Simulation summary

compound	symmetry	system	method	result	measured
ordered GeSe0.5Te0.5	P4/mmm, tetragonal	-	DFT-PBEsol	K0 62 GPa	GeSe0.5Te0.5 (alloy, R3m): bulk modulus 43 GPa (synchrotron powder XRD in a diamond anvil cell)
Janus SnSSe	P3m1, trigonal	pressurized to 0.5 GPa	PBE+D3(BJ)	computed bandgap 0.68 eV	SnSSe (alloy, P-3m1): band gap 1.59 eV (nanostructure, diffuse reflectance)